Calculated properties

Compound, Space group, System, Functional, Result, experiment
TiMo2, "I4/mmm, no. 139", -, PET-OMAD-S (machine-learned potential), minimum optical phonon frequency ω_min at the Γ point (imaginary modes negative) 213.4 cm⁻¹, -
SiS2-type BeBr2, -, -, PET-OMAD-S+D3(BJ) (machine-learned potential), minimum optical phonon frequency ω_min at the Γ point (imaginary modes negative) 55.41 cm⁻¹, -
Ga2CS, "P3m1, no. 156", -, PET-OMAD-S (machine-learned potential), minimum optical phonon frequency ω_min at the Γ point (imaginary modes negative) 104.2 cm⁻¹, -
IrCu, P-6m2, -, MACE-MPA-0 (machine-learned potential), minimum optical phonon frequency ω_min at the Γ point (imaginary modes negative) 105.4 cm⁻¹, -
w-BN, P63mc, +3% uniaxial strain along [11-20], PBEsol, minimum optical phonon frequency ω_min at the Γ point (imaginary modes negative) 464.6 cm⁻¹; average high-frequency dielectric constant 4.668, unstrained BN (F-43m): electronic permittivity 4.46
InGaAsSb, "Pmm2, no. 25", on the lattice of InAlAsSb, PBEsol, minimum optical phonon frequency ω_min at the Γ point (imaginary modes negative) 46.96 cm⁻¹, -
Au2NiIn, "Pmmm, no. 47", -, PBEsol, minimum optical phonon frequency ω_min at the Γ point (imaginary modes negative) 59.76 cm⁻¹, -
Ca2AuAs, Fm-3m, -1.5% biaxial strain in the (110) plane, CHGNet 0.3.0 (machine-learned potential), minimum optical phonon frequency ω_min at the Γ point (imaginary modes negative) 25.91 cm⁻¹, -